Calculations on Pb5S4Te (C2/m) with DFT (r2SCAN) yield a calculated energy band gap of 0.83 eV.
With r²SCAN+rVV10, we obtain for a two-dimensional crystal of 4H-S2Sn (P6_3mc) (4 monolayers) an ionisation energy of 6.93 eV. When S2Sn (P-3m1) is measured, the ionisation energy is 6.44 eV (single crystal, 300 K, slight surface contamination, possible band bending, XPS).
With PET-MAD-S 1.6 (machine-learned potential), we obtain for CdLi4Mg3 (R-3m) a ΔE_f of -0.11 eV per atom.
With PBE+D3(BJ), we obtain for CGe3Si4 (P-43m) an electronic DOS in a window of about ±0.4 eV centered on the Fermi energy of 0.089 states/eV per atom.
With revTPSS, we obtain for monoclinic KO3Cl (P21/m) a calculated energy band gap of 5.81 eV. Measurements on it find a band gap of 8.0 eV (reflection and photoemission yield spectra).
Calculations on AgCo2Cu4 (C2/m) with PET-OMat-S (machine-learned potential) yield a volume per atom of 12.5 Å³ per atom.
Calculations on Ga4AlSb5 (R3m) with DFT (PBE) (remark: doubtful: it includes the strain energy of another functional's geometry) yield a ΔE_f of -0.15 eV per atom.
Calculations on the (010) surface of ScInN2 (Pmmn) (9.1 Å film) with DFT (PBEsol) yield a surface energy per unit area of 1.04 J m⁻².
Calculations on N2ScY(010) surface (C2/m) (d_slab = 5.0 Å) with DFT (PBEsol) yield a calculated direct band gap of 0.326 eV.
Calculations on PbSb2O6-type CaO6Sb2 with HSE06@PBE yield a calculated energy band gap of 4.59 eV. In the lab, CaO6Sb2 (P-31m) shows a band gap of 5.0 eV (powder, optical).
Calculations on Co2NiSi6(100) surface (Immm) (d_slab = 7.6 Å) with PET-MAD-S 1.6 (machine-learned potential) yield a surface energy per unit area of 1.75 J m⁻².
Calculations on epsilon-Au3In(100) surface (d_slab = 9.4 Å) with DFT (PBEsol) yield a surface energy per unit area of 0.86 J m⁻².
Calculations on Cd at the Na position in NaO4Pd3 (Pm-3n) (1 out of 4) with DFT (PBE) yield a substitutional energy of 0.91 eV.
With DFT (PBE), we obtain for Ge2LaMn2(101) surface (I4/mmm) (d_slab = 3.8 Å) (remark: doubtful: it includes the strain energy of another functional's geometry) a surface energy per unit area of 1.45 J m⁻².
Calculations on a two-dimensional crystal of ILiO4 (I4_1/a) (1L) with MACE-MPA-0+D3(BJ) (machine-learned potential) yield a ΔE_f of -0.88 eV per atom.
Calculations on zircon-type O4SiZr(110) surface (d_slab = 4.7 Å) with PBE0@PBE yield an ionisation energy of 9.39 eV.
With HSEsol, we obtain for the (11-20) surface of CdHgTe2 (P3m1) (9.2 Å film) a calculated energy band gap of 1.77 eV.
Calculations on O5TaV(010) surface (P2_1/m) (d_slab = 9.3 Å) with DFT (r2SCAN) yield an electron affinity (EA) of 5.16 eV.
Calculations on β-Sn(110) surface (d_slab = 8.2 Å) with DFT (PBEsol) yield an electronic DOS in a window of about ±0.2 eV centered on the Fermi energy of 0.667 states/eV per atom.
Calculations on Bi4La3Pt3 (I-43d) with optB88-vdW yield an electronic DOS in a window of about ±0.4 eV centered on the Fermi energy of 0.768 states/eV per atom.
With PET-MAD-S 1.6 (machine-learned potential), we obtain for Ca4Hf3Te12Zr (P-1) a ΔE_f of -1.28 eV per atom.
With PET-MAD-S 1.6 (machine-learned potential), we obtain for neutral Pb on the Ti site (site 2 of 2) in GaPbTi6 (P-6m2) (24-atom simulation cell, with respect to the elemental phases) a formation energy E_f of 1.25 eV.
With DFT (PBEsol), we obtain for AsPRu(100) surface (Pmn2_1) (d_slab = 5.8 Å) an electron work function of 4.71 eV.
Calculations on a neutral Te-on-Ge antisite in a sheet of GeSb2Te4 (28-atom cell, from the pure elements) with BLYP (remark: doubtful: it includes the strain energy of another functional's geometry) yield a formation energy E_f of 1.01 eV.